With DFT-PBEsol, we obtain for tetragonal NiCoSi2 (P4/mmm, #123) a cell volume per atom of 10.7 Å^3/atom. Experiment gives unstrained CeO2 (Fm-3m) a volume of 13.19 Å³/atom (295 K, diffraction). Calculations on ceria (CeO2) (Fm-3m) (+2% uniaxial strain along [111]) with SevenNet-0 (machine-learned potential) yield a cell volume per atom of 13.7 Å^3/atom. Experiment gives CaC2 (P-1) at ambient pressure a volume of 16.32 Å³/atom (diffraction). Calculations on tetragonal CaC2 (at p = 10 GPa) with DFT (r2SCAN) yield a cell volume per atom of 14.1 Å^3/atom. In experiments on Lu (P63/mmc), the volume is 29.50 Å³/atom (diffraction). Calculations on hexagonal close-packed Lu with PET-OMAD-S (machine-learned potential) yield a cell volume per atom of 27.0 Å^3/atom. In the lab, CdTe (F-43m) shows a volume of 34.01 Å³/atom (diffraction). Calculations on zinc-blende CdTe (F-43m) with DFT-PBE yield a cell volume per atom of 36.4 Å^3/atom. Calculations on tetragonal TiSiC2 (P-4m2, #115) with DFT (LDA) yield a cell volume per atom of 11.4 Å^3/atom. Calculations on Cs2AgBiBr6 double perovskite (at p = 3 GPa) with DFT (r2SCAN) yield a cell volume per atom of 33.2 Å^3/atom. When Ge (Fd-3m) is measured, the volume is 22.64 Å³/atom (298 K, diffraction). Calculations on Ge with DFT-PBE yield a cell volume per atom of 24.0 Å^3/atom. Calculations on PbTiSe3 (P4mm) with DFT-PBEsol yield a cell volume per atom of 26.6 Å^3/atom. In the lab, GeTe (Fm-3m) at ambient pressure shows a volume of 27.16 Å³/atom (diffraction). Calculations on alpha-GeTe (at p = 1.5 GPa) with PET-OMAD-S (machine-learned potential) yield a cell volume per atom of 25.2 Å^3/atom. Calculations on half-Heusler TiPtGe (F-43m) with AM05 yield a cell volume per atom of 17.4 Å^3/atom. Calculations on cubic ordered Hf0.25Ti0.75 (Pm-3m, #221) with PET-OMAD-S (machine-learned potential) yield a cell volume per atom of 17.9 Å^3/atom. With DFT (LDA), we obtain for antiperovskite MgCNi3 a cell volume per atom of 10.5 Å^3/atom. Experiment gives unstrained C (Fd-3m) a volume of 5.67 Å³/atom (323 K, diffraction). With r2SCAN+rVV10, we obtain for rhombohedral C (R-3m, #166) (under biaxial strain of -2% in the (0001) plane) a cell volume per atom of 8.6 Å^3/atom. Measurements on LaTe (Fm-3m) find a volume of 33.32 Å³/atom (diffraction). With DFT-PBEsol, we obtain for rock-salt LaTe (Fm-3m) a cell volume per atom of 32.6 Å^3/atom. Experiment gives unstrained MgS (Fm-3m) a volume of 17.61 Å³/atom (diffraction). Calculations on niningerite (MgS) (ε_[001] = +1%, uniaxial) with revPBE+D3(BJ) yield a cell volume per atom of 16.9 Å^3/atom. With PET-MAD-S 1.6 (machine-learned potential), we obtain for NaCl-type SnAs (at p = 1.5 GPa) a cell volume per atom of 23.4 Å^3/atom. Calculations on zinc-blende BeSe (F-43m, #216) (at p = 10 GPa) with DFT (r2SCAN) yield a cell volume per atom of 15.6 Å^3/atom. Experimentally, SrS (Fm-3m) at ambient pressure has a volume of 27.27 Å³/atom (diffraction). Calculations on B1 SrS (at p = 2 GPa) with DFT-PBEsol yield a cell volume per atom of 25.7 Å^3/atom. Experiment gives V3Sb (Pm-3n) a volume of 14.71 Å³/atom (diffraction). With DFT-PBEsol, we obtain for A15 V3Sb a cell volume per atom of 14.4 Å^3/atom. With DFT (r2SCAN), we obtain for TiVC2 (P4/mmm) a cell volume per atom of 9.5 Å^3/atom. With DFT-PBEsol, we obtain for tetragonal YScN2 (P-4m2, #115) a cell volume per atom of 15.9 Å^3/atom. Measurements on Ir (Fm-3m) find a volume of 14.15 Å³/atom (diffraction). With DFT (r2SCAN), we obtain for fcc Ir (Fm-3m) a cell volume per atom of 14.2 Å^3/atom. When unstrained CaS (Fm-3m) is measured, the volume is 23.03 Å³/atom (diffraction). With DFT (LDA), we obtain for rock-salt CaS (Fm-3m) (+1.6% biaxial strain in the (111) plane) a cell volume per atom of 22.2 Å^3/atom. Calculations on cubic Al3BP4 (P-43m, #215) with DFT-PBE yield a cell volume per atom of 18.4 Å^3/atom. In the lab, MgAg (Pm-3m) shows a volume of 18.16 Å³/atom (diffraction). Calculations on B2 MgAg (Pm-3m) with DFT (LDA) yield a cell volume per atom of 17.0 Å^3/atom. With DFT-PBEsol, we obtain for TaMoN2 (Imm2) a cell volume per atom of 10.3 Å^3/atom. In the lab, Pt7Cu (Fm-3m) shows a volume of 14.77 Å³/atom (diffraction). With GFN1-xTB (tight binding), we obtain for cubic Pt7Cu (Fm-3m, #225) a cell volume per atom of 16.8 Å^3/atom. When ZnS (F-43m) at ambient pressure is measured, the volume is 19.84 Å³/atom (diffraction). Calculations on zinc-blende ZnS (F-43m) (at 10 GPa) with PET-OMAD-S (machine-learned potential) yield a cell volume per atom of 17.3 Å^3/atom. With DFT-PBEsol, we obtain for cubic Ca4SeO3 (Pm-3m, #221) a cell volume per atom of 17.1 Å^3/atom. When Cu (Fm-3m) at ambient pressure is measured, the volume is 11.81 Å³/atom (diffraction). With EAM (force field), we obtain for Cu (at p = 4 GPa) a cell volume per atom of 11.5 Å^3/atom. Experiment gives TiIr3 (Pm-3m) a volume of 14.21 Å³/atom (diffraction). With DFT (LDA), we obtain for L12 TiIr3 (Pm-3m, #221) a cell volume per atom of 13.8 Å^3/atom.